stephanite (Ag5SbS4); HSE06+D3(BJ)-ATM; calculated band gap 1.57 eV; vs observed: band gap = 1.62 eV (stephanite, powder, diffuse reflectance spectroscopy)